Compound; Symmetry; Case; Theory; Remark; Result; experimental value
TiIrCo₂; P4/mmm, No. 123; -0.5% (110) biaxial strain; r2SCAN meta-GGA; -; volume 12.2 Å³ per atom; -
TbNi4Pb6; I-42m; -; DFT (PBE); -; "lattice constant a 6.937 Å; lattice constant c 10.05 Å"; -
ordered Ta₀.₄Nb₀.₆C; P-6m2, No. 187; -; PET-MAD-S 1.6 (machine-learned potential); -; "shear modulus (Hill average) 79.45 GPa; Young's modulus (Hill average) 213.5 GPa; elastic constant C11 405.5 GPa; elastic constant C12 123.1 GPa; elastic constant C13 102.5 GPa; elastic constant C33 601.8 GPa"; -
PbAl2Te4; I422; -; revPBE; -; lowest optical phonon at the zone centre (negative if imaginary) -40.49 cm⁻¹; -
zinc telluride; P6₂22, No. 180; -; PBE0@PBE; -; calculated band gap 1.94 eV; "ZnTe (phase not stated): band gap 2.26 eV (300 K, direct; zincblende and wurtzite not distinguished)"
ZnGeO2; Pnma; on the lattice of SnGeO2; rev-vdW-DF2; -; "mean distance to the nearest neighbour 1.944 Å; mean distance from the Zn site to its 4 nearest neighbours 2.088 Å"; -
aluminum antimonate; P3₁21, No. 152; under 6 GPa pressure; PET-MAD-S 1.6 (machine-learned potential); -; volume 12.9 Å³ per atom; -
Zn5S3Se2; R3m; -; Stillinger-Weber (force field); -; volume 21.1 Å³ per atom; -
lithium sulfide; Fm-3m, No. 225; lattice parameters set to Li₂Se values; DFT (PBE); without LO-TO splitting; top optical phonon 306 cm⁻¹; unstrained Li2S (Fm-3m): highest zone-centre phonon 373 cm⁻¹ (powder, Raman spectroscopy)
Cu2Ru2AsSb; P4mm; -; DFT (PBEsol); -; density of states within about 0.2 eV of the Fermi level 0.396 states/eV per atom; -
ordered Sc₀.₅Ga₀.₅BN₂; P-42m, No. 111; -0.8% uniaxial strain parallel to [110]; GW (G0W0 from PBE); -; calculated smallest direct gap 3.737 eV; -
tetragonal potassium hexabromostannate; -; -2.4% (001) biaxial strain; PBE+D3; -; calculated smallest direct gap 1.281 eV; -
VMoC; P3m1; +0.5% biaxial strain in the (11-20) plane; rev-vdW-DF2; -; "density of states within about 0.2 eV of the Fermi level 0.504 states/eV per atom; mean Fermi velocity 4.521 10⁵ m/s; energy relative to the unstrained cell 1.027 meV/atom; mean in-plane stress, positive in tension 2.683 GPa"; -
manganese(II) bromide; C2/m, No. 12; -; rev-vdW-DF2; -; volume 26.2 Å³ per atom; -
aluminum nitride; P6₃/mmc, No. 194; NiAs-type input structure; GW (G0W0 from PBE); -; calculated band gap 6.35 eV; AlN (phase not stated): band gap 6.2 eV (extrapolated to 0 K, Varshni fit)
TiMoN2; R-3m; -; MACE-MPA-0 (machine-learned potential); -; energy of formation -0.98 eV per atom; -
copper gallium oxide; P3m1, No. 156; -; WC; -; net moment 0.00 μB per atom; -
Ge3Si; P-4m2; -; PET-OMat-S (machine-learned potential); without LO-TO splitting; top optical phonon 384 cm⁻¹; -
Zr₂WVO₈; Cmmm, No. 65; -1.5% (001) biaxial strain; LAK; -; calculated band gap 0.00 eV; -
ordered CdS₀.₂₅Se₀.₅Te₀.₂₅; P3m1, No. 156; +1.5% (0001) biaxial strain; PW91; doubtful: the gap is so narrow that the bands may be crossed or inverted; calculated smallest direct gap 0.078 eV; -
CaCr₄S₈; R-3m, No. 166; ferromagnetic configuration; DFT (PBEsol); -; largest spin moment on one atom 2.416 μB; -
RuCo₂NiSi₈; R3m, No. 160; -3% uniaxial strain parallel to [1-100]; DFT (PBE); -; "lattice constant c 38.85 Å; density 5.197 g/cm³; mean distance to the nearest neighbour 2.306 Å; shortest distance from Ni to its first shell of neighbours 2.319 Å; longest distance from Ni to its first shell of neighbours 2.380 Å; mean transverse strain 1.105 %"; -
SnTi₃CGe₃; Cm, No. 8; -; SevenNet-0 (machine-learned potential); doubtful: it relaxed to a cell whose proportions differ from the given one's by over 8%; volume 16.6 Å³ per atom; -
ordered CdTe₀.₇₅Se₀.₂₅; P-43m, No. 215; (111) biaxial strain, ε∥ = +3%, ε⊥ = 0; PW91; -; calculated band gap 0.44 eV; -
YSc₂N₃; P-3m1, No. 164; -; r2SCAN meta-GGA; -; "elastic constant C13 89.94 GPa; elastic constant C33 410.9 GPa; elastic constant C44 145.5 GPa; Poisson's ratio (Hill average) 0.198; longitudinal speed of sound in a polycrystal 8.928 km/s; transverse speed of sound in a polycrystal 5.480 km/s"; -
NaCl-type thallium bromide; -; -; AM05; -; hole mass (harmonic mean over directions) 0.360 m_e; TlBr (cubic, Pm-3m): hole mass 0.7 m_e (polaron)
CoNi3Ge2Si2; Pmm2; -1.2% uniaxial strain along [010]; PET-OMat-S (machine-learned potential); -; volume 12.3 Å³ per atom; -
ordered W₀.₅Mo₀.₅; Cmmm, No. 65; -; PET-MAD-S 1.6 (machine-learned potential); -; "shear modulus (Hill average) 111.3 GPa; Young's modulus (Hill average) 285.1 GPa; energy relative to the CsCl type structure -10.04 meV/atom; Poisson's ratio (Hill average) 0.281; longitudinal speed of sound in a polycrystal 4.995 km/s; transverse speed of sound in a polycrystal 2.756 km/s"; -
TaNbV2O10; P4; +1.6% uniaxial strain along [001]; DFT (PBEsol); -; "energy relative to the unstrained cell 0.946 meV/atom; uniaxial stress, positive in tension 1.634 GPa"; -
rhombohedral Al4C3; R-3m; +3.6% biaxial strain in the (11-20) plane; DFT (PBE); doubtful; hole mass (harmonic mean over directions) 0.630 m_e; -
Hf4S3Te3Se2; -; sheet, +1% biaxial strain in its plane; PET-MAD-S 1.6 (machine-learned potential); -; "energy relative to the unstrained cell 1.823 meV/atom; mean in-plane stress, positive in tension 0.684 N/m"; -
Zr3CN2; P-3m1; -1.5% biaxial strain in the (11-20) plane; DFT (PBEsol); -; strain normal to the (11-20) plane 0.972 %; -